Formula; Symmetry; System; Method; Remark; Result; experiment
Y2MnCo8Cu; P-6m2; -; r²SCAN; -; "shear modulus 48 GPa; Young's modulus 129 GPa"; -
B3P3N8; C2; -; HSE06; -; "Young's modulus in HSE06 592 GPa; shear modulus 244.8 GPa; bulk modulus 338 GPa"; -
PbPd2TiO5; P2_1/c; -; r²SCAN; -; formation energy -1.63 eV/atom; -
MoAgSi2; C2/m; -; r²SCAN; -; "density 7.10 g/cm³; energy above competing phases 244 meV/atom; cohesive energy 4.57 eV/atom; states at Fermi level 0.41 per eV per atom"; -
La4CuP4O; Cm; -; r2SCAN+rVV10; -; "density 5.45 g/cm³; energy above competing phases 43 meV/atom; cohesive energy 5.67 eV/atom; states at Fermi level 0.06 per eV per atom"; -
Ca3La12Ni5N15; P2; -; r²SCAN; -; formation energy -1.23 eV/atom; -
Ca2GaSnN3; P4/nmm; -; r²SCAN; -; "density 4.74 g/cm³; energy above competing phases 237 meV/atom; cohesive energy 4.06 eV/atom"; -
nickel monoxide; P6_3/mmc; -; r2SCAN+U; -; volume 9.2 Å³/atom; NiO (Fm-3m): volume 9.12 Å³/atom (diffraction)
NaSrRuTcO6; R3; -; r²SCAN; -; formation energy -1.92 eV/atom; -
GeSeS; P-4; -; r2SCAN+rVV10; -; volume 25.1 Å³/atom; -
LaLu2N3; P4mm; no spin; r²SCAN; -; volume 15.2 Å³/atom; -
Fe16Al4Ge3O32; P1; -; r²SCAN; -; volume 10.4 Å³/atom; -
SbO(AsO4); C2/c; -; diffusion Monte Carlo on cohesion (with LDA's fixed nodes); -; cohesive energy by diffusion Monte Carlo 4.26 eV per atom; -
GaSnTaS5; P-3; -; r2SCAN+rVV10; -; formation energy -0.81 eV/atom; -
In2Al; P2_1/m; -; r²SCAN; -; magnetic moment 0.00 μB/atom; -
YCoHfN3; Pnma; -; r²SCAN; the magnetic order is undecided; "magnetisation 0.17 T; size of the spin polarisation at Fermi level 84 %; lead of parallel spins over the best other order 1 meV per magnetic atom"; -
Cu2Ru2O5; P-1; -; r²SCAN; -; "density 6.10 g/cm³; energy above competing phases 135 meV/atom; cohesive energy 4.67 eV/atom; states at Fermi level 0.26 per eV per atom"; -
Mn8CuAl3B8; P2/m; -; r²SCAN; -; "largest atomic moment 2.61 μB; magnetisation 0.00 T; size of the spin polarisation at Fermi level 0.00 %; lead of parallel spins over the best other order -62 meV per magnetic atom"; -
SnSe5; C2/m; -; r2SCAN+rVV10; -; formation energy -0.12 eV/atom; -
RaBiO3; R-3; -; LAK; -; density 9.07 g/cm³; -
Mn2Co4SiP; P4/mmm; (001) surface plane; r²SCAN; -; surface energy 2.23 J/m2; -
Cu3MoO6; P-1; -; r²SCAN; -; formation energy -1.28 eV/atom; -
CrWF7; P4_2/mmc; -; r2SCAN+U+rVV10; -; magnetic moment 0.00 μB/atom; -
Ni2CoS6; Pbca; -; r²SCAN; -; formation energy -0.43 eV/atom; -